CuNaI₂ [R-3m, #166]
functional: GGA-PBEsol
direction-averaged hole mass mh (harmonic mean): 0.957 m_e

CaSrSi [Pnma, #62], +2% biaxial strain parallel to (001)
functional: r²SCAN
direction-averaged hole mass mh (harmonic mean): 0.502 m_e
total energy per atom referenced to zero strain: 4.635 meV atom⁻¹
half-trace of the in-plane stress tensor (compression negative): 1.225 GPa

SiGeO₄ [P2₁, #4], +3% biaxial strain parallel to (001)
functional: PW91
remark: doubtful
direction-averaged hole mass mh (harmonic mean): 2.774 m_e

hexagonal CdTe, -3% equibiaxial strain in (0001), other strain components zero
functional: GGA-PBEsol
direction-averaged hole mass mh (harmonic mean): 0.181 m_e
total energy per atom referenced to zero strain: 19.73 meV atom⁻¹
half-trace of the in-plane stress tensor (compression negative): -3.278 GPa
measured: unstrained CdTe (F-43m): hole mass 0.72 mₑ (of the heavy hole)

GaAl4As5 [Cm], -3% uniaxial strain along [001]
functional: r²SCAN
direction-averaged hole mass mh (harmonic mean): 0.255 m_e
total energy per atom referenced to zero strain: 9.201 meV atom⁻¹
tension-positive uniaxial stress: -4.257 GPa

MgTiO3 [P4mm]
functional: AM05
remark: doubtful
direction-averaged hole mass mh (harmonic mean): 1.384 m_e

GeTiO₄ [Pmn2₁, #31], in the GeSiO₄ lattice
functional: GGA-PBEsol
direction-averaged hole mass mh (harmonic mean): 1.854 m_e

GeSi₃ [Cm, #8], -1% biaxial strain parallel to (001)
functional: GGA-PBEsol
direction-averaged hole mass mh (harmonic mean): 0.179 m_e
total energy per atom referenced to zero strain: 2.816 meV atom⁻¹
half-trace of the in-plane stress tensor (compression negative): -2.154 GPa